Calculated properties

With HSE06, we obtain for Ba3Sc2O5Cl2 in I4/mmm a volume of 18.2 Å³ per atom.
With r2SCAN+rVV10, we obtain for Ag2ZnSiSe4 in I-4 a volume of 23.7 Å³ per atom.
Calculations on ScHf2IrGeSi in Cmcm with r2SCAN yield a volume of 18.2 Å³ per atom.
Calculations on ErZnSi in P63/mmc with r2SCAN yield a volume of 18.9 Å³ per atom.
Calculations on ZnIn2Ga4SnN8 in P-4 with r2SCAN yield a volume of 12.9 Å³ per atom.
Calculations on K2CuV2O6(O2) in P21 with r2SCAN+U yield a volume of 16.3 Å³ per atom.
With r2SCAN, we obtain for LiScHf2S6 in P-31m a volume of 21.7 Å³ per atom.
Calculations on LaTi2Bi2O2 in P4/nmm with r2SCAN+rVV10 yield a volume of 20.8 Å³ per atom.
Calculations on ordered Cs0.25Rb0.75LuO2 in R-3m with r2SCAN yield a volume of 16.6 Å³ per atom.
With r2SCAN, we obtain for ZrCo4Zn in F-43m a volume of 13.0 Å³ per atom.
Experiment gives Ni(NO3)2 (Pa-3) a volume of 10.85 Å³/atom (diffraction). With r2SCAN+U+rVV10, we obtain for nickelous nitrate in R-3 a volume of 11.7 Å³ per atom.
With r2SCAN, we obtain for Ni3InAs in Pbcm a volume of 13.7 Å³ per atom.
With r2SCAN, we obtain for Sm4Re3Al5 in C2 (no spin) a volume of 19.9 Å³ per atom.
With r2SCANh, we obtain for Ca7Ga16TeSe16S16 in P2 a volume of 24.1 Å³ per atom.
With HSE06, we obtain for BaSrLaAlO5 in P4/nmm a volume of 14.4 Å³ per atom.
With r2SCAN+rVV10, we obtain for In2IrO6 in P42/mnm a volume of 12.2 Å³ per atom.
Calculations on Cu2ThZrN2Se2 in Pmma with HSE06 yield a volume of 17.1 Å³ per atom.
With r2SCAN, we obtain for ScHf2InN in P4/mmm a volume of 17.6 Å³ per atom.
With r2SCAN, we obtain for Nb2TcB2 in P4/mbm a volume of 11.9 Å³ per atom.
With r2SCAN+rVV10, we obtain for KAlTe2 in Fdd2 a volume of 35.4 Å³ per atom.
With r2SCAN, we obtain for PrOsSi in Pnma a volume of 19.2 Å³ per atom.
Calculations on MgPd2Pt5 in I4/mmm with r2SCAN yield a volume of 15.1 Å³ per atom.
With r2SCAN, we obtain for KNaSi4O9 in P-1 a volume of 14.8 Å³ per atom.
With rev-vdW-DF2, we obtain for AlSbO3 in R-3 a volume of 14.3 Å³ per atom.
With r2SCAN, we obtain for YPd2 in I4/mmm a volume of 19.4 Å³ per atom.
With r2SCAN, we obtain for KSc8Co6Te2 in P4/mmm a volume of 20.4 Å³ per atom.
Calculations on PdHf2Te4 in P-3m1 with r2SCAN+rVV10 yield a volume of 26.5 Å³ per atom.
Calculations on Pb2SnO6 in P42/mnm with r2SCAN yield a volume of 13.4 Å³ per atom.
With r2SCANh, we obtain for In13Ga14Sn2P27 in R3 a volume of 23.1 Å³ per atom.
Calculations on Y3Pt8Al19 in P63/mmc with r2SCAN yield a volume of 17.3 Å³ per atom.
With r2SCAN+rVV10, we obtain for lead pyrotantalate in Ima2 a volume of 14.1 Å³ per atom.
Measurements on TaON (P21/c) find a volume of 10.66 Å³/atom (diffraction). With HSE06, we obtain for beta-tantalum oxide nitride in P21/c a volume of 10.6 Å³ per atom.